First-principles data

When BaBr<sub>4</sub>Ca<sub>2</sub>I<sub>2</sub> (C2, No. 5) is calculated with r2SCAN, the average high-frequency dielectric constant is 3.088 and the polarization-averaged long-wavelength refractive index is 1.757.
We ran HSE06 on Li<sub>2</sub>O (P4<sub>2</sub>/mnm, No. 136) (+1.5% uniaxial strain along [100]) and found that its calculated lowest direct bandgap is 5.195 eV.
When LuPd<sub>2</sub>Sb<sub>2</sub>Zr (P-3m1, No. 164) is calculated with HSE06, the density of states within about 0.2 eV of the Fermi energy is 0.376 states/eV per atom.
When Ga<sub>2</sub>In<sub>2</sub>N<sub>5</sub>Y (Imm2, No. 44) is calculated with PET-MAD-S 1.6+D3(BJ) (machine-learned potential) (remark: without LO-TO splitting), the highest-frequency Γ mode without LO–TO splitting is 665 cm-1.
We ran PBEsol on PtCu2Al (F-43m) and found that its calculated band-gap energy is 0.00 eV.
We ran r2SCAN on AgF<sub>2</sub>Na (P6<sub>3</sub>/mmc, No. 194) and found that its median photon energy hν for optical transitions is 9.720 eV.
When ZrS2Br2 (C2/m) is calculated with BEEF-vdW, the volume is 28.9 Å³/atom.
When AsHf<sub>4</sub>PTe<sub>4</sub> (C2/m, No. 12) is calculated with r2SCAN+D3(BJ), the mean separation ⟨d⟩ between phosphorus and its 6 closest neighbors is 2.619 Å and the mean separation ⟨d⟩ between arsenic and its 6 closest neighbors is 2.684 Å.
When AgRbSi<sub>2</sub> (P4/mmm, No. 123) is calculated with PBEsol (remark: doubtful), the average high-frequency dielectric constant is 5.242 and the polarization-averaged long-wavelength refractive index is 2.289.
When AlMoTi (P6<sub>3</sub>/mmc, No. 194) (on the lattice of TiNbAl) is calculated with MS2, the density of states within about 0.2 eV of the Fermi energy is 0.571 states/eV per atom.
When D019 Fe<sub>3</sub>Ga (+0.8% uniaxial strain along [0001]) is calculated with PBEsol, the density of states within about 0.2 eV of the Fermi energy is 0.757 states/eV per atom, the spin polarization around the Fermi energy is 8.42 %, the largest local magnetic moment (spin contribution) is 2.193 μB, the ΔE vs. the undeformed cell is 0.548 meV atom⁻¹ and the longitudinal stress in uniaxial tension (+) or compression (−) is 2.212 GPa. Experimentally, unstrained Fe3Ga (Fm-3m) has an ordered moment of 1.5 μB (for Fe, 298 K, site A).
When Al<sub>5</sub>Bi<sub>2</sub>PSb<sub>2</sub> (Imm2, No. 44) is calculated with mTASK, the hole effective mass (harmonic mean over directions) is 0.217 m0.
We ran r2SCAN+SOC on Ag<sub>2</sub>CdPbS<sub>4</sub> (I-42m, No. 121) and found that its formation enthalpy is -0.33 eV atom⁻¹.
When AuBaGa<sub>3</sub> (I4mm, No. 107) is calculated with r2SCAN, the ρ<sub>calc</sub> is 7.977 g/cc, the average nearest-neighbour interatomic distance is 2.810 Å, the unit-cell edge length a is 4.525 Å, the cell length c is 11.05 Å and the average distance from the Ga site to the atoms in its nearest-neighbour shell is 2.684 Å.
We ran PET-OMat-S+D3(BJ) (machine-learned potential) on α-CuGaO<sub>2</sub> (at 2.5 GPa) and found that its volume is 10.9 Å³/atom. Measurements on CuGaO2 (R-3m) at ambient pressure find a volume of 11.32 Å³/atom (diffraction).
We ran r2SCAN on AlHf<sub>4</sub>Ni (I422, No. 97) and found that its density of states within about 0.2 eV of the Fermi energy is 1.060 states/eV per atom, its polarization-averaged intraband plasma energy is 2.347 eV, its basal-plane Drude plasma energy ħω_p is 1.982 eV, its bare c-axis plasma frequency ω<sub>p</sub>,c is 2.945 eV, its bulk resistivity × MFP, directional mean is 17.93 10⁻¹⁶ Ω m² and its ρλ figure of merit for basal-plane transport is 21.75 10⁻¹⁶ Ω m².